| compound | space group | system | theory | remark | atomic volume [Å³/atom] | measured |
|---|---|---|---|---|---|---|
| BaIrRhB2 | I-4m2 | - | PET-OMat-S (machine-learned potential) | - | 18 | - |
| Nb2WAl3 | R-3m | - | DFT (r2SCAN) | - | 16 | - |
| HfTaNb | P3m1 | - | DFT-PBEsol | - | 19 | - |
| Ru3RhSn8 | P422 | - | DFT (r2SCAN) | - | 20 | - |
| CoAgTe4 | P2/m | - | SevenNet-l3i5 (machine-learned potential) | - | 26 | - |
| ZnSc2SnN4 | I-4 | - | HISS | - | 14 | - |
| ZrNiCuSi2 | I-4m2 | uniaxial strain ∥ [100]: -2.4% | SevenNet-l3i5 (machine-learned potential) | - | 14 | - |
| Ti2Zn2NiCuAl2 | P-4m2 | - | MS-PBEl | - | 14 | - |
| ordered In2.5Ga0.5S4 | I-4 | - | DFT (r2SCAN) | - | 23 | - |
| FeB-type LaCu | - | - | PET-OMAD-S (machine-learned potential) | doubtful: it relaxed to a cell whose proportions differ from the given one's by over 8% | 23 | - |
| rock salt strontia | Fm-3m | -1.6% (001) biaxial strain | rigid-ion Morse (force field) | - | 17 | unstrained SrO (Fm-3m): volume 17.01 Å³/atom (diffraction) |
| RaB2H6 | R3m | - | DFT-PBEsol | - | 11 | - |
| ordered CsO4I0.5Br0.5 | I-4m2 | +0.5% (001) biaxial strain | DFT-PBEsol | - | 21 | - |
| post-perovskite magnesium metagermanate | Cmcm | -2% (010) biaxial strain | DFT (r2SCAN) | - | 9 | unstrained MgGeO3 (C2/c): volume 10.88 Å³/atom (293 K, diffraction) |
| Cr3Si (trichromium silicide) | Fm-3m | - | optB88-vdW | doubtful | 12 | Cr3Si (Pm-3n): volume 11.81 Å³/atom (diffraction) |
| Pb2MgN6C6O6 | R-3 | - | DFT-PBEsol | doubtful: the cell isn't fully relaxed | 11 | - |